Compound  Symmetry  expt.  Theory  Formation energy from the elements [eV atom⁻¹]
Ra<sub>2</sub>BaPtPo<sub>2</sub>  P-3m1  -  r²SCAN+rVV10  -1.37
Ca<sub>4</sub>La<sub>2</sub>SiTe<sub>5</sub>  P-3m1  -  r²SCAN+rVV10  -1.73
MnIrGa  P6<sub>3</sub>/mmc  -  r2SCAN  -0.45
Cu<sub>2</sub>NiO<sub>3</sub>  C2/m  -  r2SCAN  -0.81
MnVO<sub>4</sub>  P-1  -  r²SCAN+U  -2.19
Rb<sub>2</sub>AgVO<sub>4</sub>  Fddd  -  PBE  -1.75
Zn<sub>2</sub>AlSbTe<sub>2</sub>  Imm2  -  r²SCAN+rVV10  -0.42
NaMgBO<sub>3</sub>  C2/m  -  r2SCAN  -2.62
Na<sub>3</sub>PO<sub>4</sub>  Pmn2<sub>1</sub>  Na3PO4 (P-421c): formation enthalpy = -1917.4 kJ/mol (298 K)  r2SCAN  -2.36
Y<sub>3</sub>BiS<sub>6</sub>  C2/m  -  r²SCAN+rVV10  -1.82
Li5InO4  C2  -  r2SCAN  -1.90
Nb<sub>2</sub>MoB<sub>4</sub>  Immm  -  r2SCAN  -0.64
RbOH·H<sub>2</sub>O  Cmc2<sub>1</sub>  RbOH(H2O) (phase not stated): formation enthalpy = -177.8 kcal/mol (298 K)  r²SCAN+rVV10  -1.31
MnNi<sub>6</sub>BeTe  Amm2  -  r²SCAN+rVV10  -0.18
Ca<sub>2</sub>LaCu<sub>6</sub>  P6/mmm  -  r2SCAN  -0.10
Mg<sub>2</sub>NbN<sub>3</sub>  Cc  -  r2SCAN  -1.22
Mo2Be10C7  R-3m  -  r2SCAN  -0.26
2H-PbI2  P-3m1  formation enthalpy = -175.5 kJ/mol (standard enthalpy quoted from a thermochemical table)  vdW-DF-cx  -0.61
SrIr2Be2  I4/mmm  -  PBE  -0.41
RhTe<sub>6</sub>Cl<sub>3</sub>  R-3c  -  r²SCAN+rVV10  -0.49
ZnCo<sub>4</sub>O<sub>8</sub>  F-43m  -  r2SCAN  -1.27
Ba1 K1 Nb2 Se6  P6̄m2, hexagonal  -  r²SCAN+rVV10  -1.32
Ce1 Co5 P3  P4/mmm, tetragonal  -  r2SCAN  -0.61
AlCl3  C2/m  formation enthalpy = -705.5 kJ/mol (monoclinic, D0_15 type, 298 K)  r²SCAN+D4  -1.83
Pr<sub>2</sub>SiO<sub>5</sub>  P2<sub>1</sub>/c  -  r2SCAN  -3.54
GeIrTe  P2<sub>1</sub>/c  -  PBE  -0.40
Ag2Re4O13  P2/m  -  PBEsol  -1.39
ordered Ba<sub>0.5</sub>Sr<sub>0.5</sub>InSn  P6<sub>3</sub>/mmc  -  r2SCAN  -0.65
Ag<sub>2</sub>CuZrF<sub>8</sub>  P-1  -  r2SCAN  -2.51
Ti5Sn3Si  P63/mcm  -  r2SCAN  -0.54
LiBaInSb<sub>2</sub>  I-4m2  -  r²SCAN+rVV10  -0.83
Na<sub>3</sub>Cu<sub>7</sub>S<sub>7</sub>  R3m  -  PBEsol  -0.48